DFT results

Bi₃SbSe₃Te₃ (space group R3m, rhombohedral), shear strain of +4.5% between the [112̄0] and [11̄00] directions
functional: HSE03
calculated bandgap energy: 0.29 eV

LiInOTe (space group Pmm2)
functional: DFT-r2SCAN
remark: doubtful: it relaxed to a cell whose proportions differ from the given one's by over 8%
calculated bandgap energy: 0.00 eV

Cu₂AsCl (space group P6̄m2, hexagonal), P = 8 GPa
functional: DFT (LDA)
calculated bandgap energy: 0.00 eV

HfZr₂SiO₈ (space group C2/m, monoclinic), uniaxial [100] strain of -1%
functional: DFT-PBEsol
calculated bandgap energy: 2.53 eV

Pb₂SnS₂Se (space group P3m1, trigonal)
functional: DFT-PBE
calculated bandgap energy: 0.17 eV

TiSi₂O₆ (space group C222, orthorhombic), C222 ordering, 67% unlike pairs
functional: DFT-HSE06
calculated bandgap energy: 5.80 eV

CdSnO₂ (space group P4mm, tetragonal)
functional: HSE06@PBE
calculated bandgap energy: 1.13 eV

tetragonal lead titanium oxide, +2% (001) biaxial strain, out-of-plane dimension fixed
functional: GW (G₀W₀@LDA)
calculated bandgap energy: 3.25 eV

SrBiO₃ (space group P2₁/c, monoclinic)
functional: HSE06@PBE
calculated bandgap energy: 1.13 eV

Y₃In₂N₅ (space group R3̄m, rhombohedral)
functional: DFT-PBEsol
calculated bandgap energy: 0.80 eV

paraelectric antimony sulfide iodide, uniaxial [010] strain of +2.4%
functional: r²SCAN+rVV10
calculated bandgap energy: 1.77 eV
experimental value: unstrained SbSI (Pnma): band gap 1.9 eV (powder, room-temperature diffuse reflectance)

Zr2TiPtSi4 (space group Pm)
functional: WC
calculated bandgap energy: 0.00 eV

Cd₄S₃Se (space group P3m1, trigonal), -1.5% (0001) biaxial strain, out-of-plane dimension fixed
functional: B3LYP
calculated bandgap energy: 1.92 eV

In2NSb (space group Cm), -3.6% uniaxial strain along [100], other dimensions held
functional: DFT-PBE
calculated bandgap energy: 0.00 eV

Au₂Ag₃In₅Sn₂ (space group Cm, monoclinic)
functional: revPBE
calculated bandgap energy: 0.00 eV

Hf₃ZrN₂ (space group Amm2, orthorhombic), uniaxial [001] strain of +1.2%
functional: DFT (LDA)
calculated bandgap energy: 0.00 eV

TiSi₃C₄ (space group P3m1, trigonal), uniaxial [112̄0] strain of -4.5%
functional: DFT-r2SCAN
calculated bandgap energy: 1.00 eV

GaAlN2 (space group P3m1), P3m1 order with 33% unlike pairs
functional: HSE06@PBE
calculated bandgap energy: 3.85 eV

TiMoSi₄ (space group F222, orthorhombic), uniaxial [001] strain of +4.5%
functional: DFT-r2SCAN
calculated bandgap energy: 0.00 eV

LiBeAs (space group P4/nmm, tetragonal), uniaxial [100] strain of -2%
functional: PBE0@PBE
calculated bandgap energy: 2.16 eV

Pt3Ge (space group Pm-3m), on the lattice of Pt3Sn
functional: SCAN
calculated bandgap energy: 0.00 eV

TaAsSi (space group P3212)
functional: DFT-r2SCAN
calculated bandgap energy: 0.00 eV

NbMoN2 (space group P-3m1), +3% biaxial strain in the (0001) plane
functional: TPSS
calculated bandgap energy: 0.00 eV

GeSi7 (space group Pmm2), at 2 GPa
functional: DFT-HSE06
calculated bandgap energy: 1.06 eV

4H-germanium carbide, -1% equibiaxial strain in (0001)
functional: DFT-HSE06
calculated bandgap energy: 3.09 eV

Ge₂SSe (space group P4/mmm, tetragonal)
functional: TASK
remark: doubtful: the gap is so narrow that the bands may be crossed or inverted
calculated bandgap energy: 0.13 eV
experimental value: Ge2SSe (alloy, Pnma): band gap 1.38 eV (polarised absorption and photoreflectance)

Cu2SeTe (space group P-6m2)
functional: DFT-HSE06
calculated bandgap energy: 0.00 eV

CaAl₂HfO₆ (space group Imm2, orthorhombic), P = 12 GPa
functional: HSE06@PBE
calculated bandgap energy: 6.07 eV

SnGe2Te3 (space group P3m1)
functional: DFT-PBE
calculated bandgap energy: 0.53 eV

lanthanum hexaboride (space group Pm3̄m, cubic), -3% (111) biaxial strain, out-of-plane dimension fixed
functional: DFT-r2SCAN
calculated bandgap energy: 0.00 eV

Tl₃NbSe₄ (space group I4̄3m, cubic)
functional: RPBE
calculated bandgap energy: 2.22 eV

Sc2InN3 (space group P-3m1), -2% uniaxial strain along [0001]
functional: DFT-HSE06
calculated bandgap energy: 2.22 eV